Simulation summary

compound, space group, case, functional, remark, result, measured
Al2NP, P3m1, -2% equibiaxial strain in (0001), GGA-PBEsol, -, volume 14.5 Å³/atom, -
BiSr3NaO6, R-3c, uniaxially strained by +1.2% along [1-100], GGA-PBE, -, calculated minimum direct band gap 1.942 eV, -
PbPt, P63/mmc, -1% equibiaxial strain in (10-10), PET-MAD-S 1.6 (machine-learned potential), -, "strain energy 2.249 meV/atom; average in-plane normal stress (+ tensile, − compressive) -1.570 GPa", -
TiHfPb2O6, P4mm, uniaxially strained by -1% along [001], GGA-PBE, -, calculated minimum direct band gap 2.710 eV, -
HfAl2SnO6, P4/mmm, at a pressure of 6 GPa, AM05, -, volume 9.7 Å³/atom, -
InSc2YN4, I-4m2, +0.75% equibiaxial strain in (001), GGA-PBEsol, -, lowest optical phonon frequency at Γ (imaginary shown as negative) 122.3 1/cm, -
B2 CuTi, -, initially P4/mmm, GGA-PBE, "doubtful: the cells may be in different spin or electronic states, so their differences needn't come from the stated change", density of states N(E) averaged over approximately EF ± 0.2 eV 0.720 states/eV per atom; ⟨vF⟩ 3.239 10⁵ m/s, -
AlScP2, P3m1, -, PET-OMat-S (machine-learned potential), -, volume 23.5 Å³/atom, -
HgCd3Te4, P3m1, -0.5% equibiaxial strain in (0001), PET-OMAD-S+D3(BJ) (machine-learned potential), -, volume 32.9 Å³/atom, -
Sr2TiSnO6, Fm-3m, -0.5% biaxial strain in the (110) plane, rigid-ion Morse (force field), -, volume 12.6 Å³/atom, -
SiGe5N8, Pm, +3% equibiaxial strain in (001), GGA-PBE, -, volume 12.9 Å³/atom, -
ZrSeTe, -, sheet, GGA-PBE, -, work function Φ 4.88 eV, -
Zn5Hg3Se8, Pm, +2% equibiaxial strain in (001), PET-MAD-S 1.6 (machine-learned potential), -, volume 25.9 Å³/atom, -
In3PSb2, P3m1, -, WC, -, calculated band-gap energy 0.00 eV, -
GeS2, P42/mnm, -, DFT-LDA, -, volume 19.6 Å³/atom, GeS2 (I-42d): volume 22.88 Å³/atom (diffraction)
cubic perovskite ZrCaO3, -, -, WC, -, volume 13.7 Å³/atom, volume 12.99 Å³/atom (diffraction)
MoCrN2, P-3m1, +1.2% equibiaxial strain in (0001), GGA-PBE, doubtful, strain perpendicular to the (0001) plane -0.632 %, -
SnTiZn2O6, R3, uniaxially strained by +1.5% along [0001], r2SCAN0, -, calculated minimum direct band gap 5.683 eV, -
Ta2LiRbO6, R32, -, HSE06@PBE, -, calculated minimum direct band gap 4.150 eV, -
RuCo4Ni2, Cm, +0.8% biaxial strain in the (010) plane, PET-OMat-S (machine-learned potential), -, "strain energy 1.644 meV/atom; average in-plane normal stress (+ tensile, − compressive) 2.900 GPa", -
As2Se3, -, "sheet, strained +2.4% along both in-plane axes", DFT-LDA, -, electron affinity 3.74 eV, -
SnAlAg2, P-6m2, -, GGA-PBE, -, ⟨vF⟩ 11.32 10⁵ m/s, -
InB5As2Sb4, P3m1, -, DFT-LDA, doubtful: it includes the strain energy of another functional's geometry, ΔEf 0.33 eV atom⁻¹, -
GaBAsSb, R3m, -, MS2, doubtful: it includes the strain energy of another functional's geometry, ΔEf 0.05 eV atom⁻¹, -